Within PBEsol, cesium hexafluorotitanate (Cs2TiF6) [#164] is found to have a cell parameter a of 6.150 Å, a unit-cell parameter c of 4.996 Å, a calculated density of 4.339 g/cm^3, an avg. NN distance rNN of 2.153 Å, a minimum distance from Cs to its nearest neighbors of 3.115 Å and a longest center-to-vertex distance in the Cs coordination polyhedron of 3.239 Å. When it is measured, a = 6.15, c = 4.96 Å (hexagonal, X-ray diffraction) and the density is 4.1 g/cm³.
W4Ta [#69] was studied in EAM (force field), where its incompressibility equals 283 GPa.
Within PBEsol, In3AlO6 [R3] (-3.6% biaxial strain in the (0001) plane) is found to have an out-of-plane strain ε⊥ for the (0001) orientation of 3.525 %.
hexagonal germanium dioxide was studied in PBE, where its static relative permittivity equals 6.4. When GeO2 (phase not stated) is measured, the static permittivity is 7.44 (in the basal plane, 298 K, infrared).
AlZr2C MAX phase [#194] was studied in SevenNet-0 (machine-learned potential), where its volume per atom equals 17.6 Å³/atom.
Within LDA, Bi2PdS6 [#12] is found to have a volume per atom of 22.7 Å³/atom.
Within PBE+D3(BJ), Nb2Se3Te [#156] is found to have an E_f of -0.73 eV/atom.
Al3PAs2 [#44] was studied in WC, where its direction-averaged hole mass mh (harmonic mean) equals 0.270 m0.
Within r2SCAN, WHfCSi [#160] (biaxial ε∥ = +1.6%, (0001) plane) is found to have a density of states within about 0.2 eV of the Fermi energy of 0.172 states/eV per atom, a ⟨vF⟩ of 3.458 10⁵ m/s, a ΔE vs. the undeformed cell of 5.871 meV/atom and an average of the two in-plane principal stresses (tension taken as positive) of 4.461 GPa.
Within PBEsol, yttrium palladium bismuthide (YPdBi) [#216] (using the YNiBi cell parameters) is found to have a calculated minimum vertical band gap of 0.783 eV. As measured, unstrained YPdBi (F-43m) has a band gap of 0.1 eV (4.6 K, scanning tunnelling spectroscopy).
Within HSE06@PBE, TaLi2SbO6 [#146] is found to have a calculated minimum vertical band gap of 5.367 eV.
Within r2SCAN, BiCo2CuO4 [#12] (under an applied pressure of 20 GPa) (remark: doubtful) is found to have a density of states within about 0.2 eV of the Fermi energy of 0.219 states/eV per atom.
Within PBE, Ag2Pd [#71] (under an applied pressure of 3 GPa) is found to have a volume per atom of 16.5 Å³/atom.
SnSiO4 [#65] (biaxial ε∥ = -0.75%, (001) plane) was studied in PBE, where its longest center-to-vertex distance in the Sn coordination polyhedron equals 2.086 Å and its out-of-plane strain ε⊥ for the (001) orientation equals 0.510 %.
Within PET-OMAD-S (machine-learned potential), Al4ZnPt [#97] (-0.8% [001] uniaxial strain) is found to have a ΔE vs. the undeformed cell of 0.386 meV/atom and a uniaxial stress (tension positive) of -1.040 GPa.
ZnCaO2 [#156] was studied in LDA, where its minimum optical phonon frequency ω_min at the Γ point (imaginary modes negative) equals 103.7 1/cm, its average electronic part of the relative permittivity equals 4.174 and its long-wavelength index of refraction (isotropic average) equals 2.043.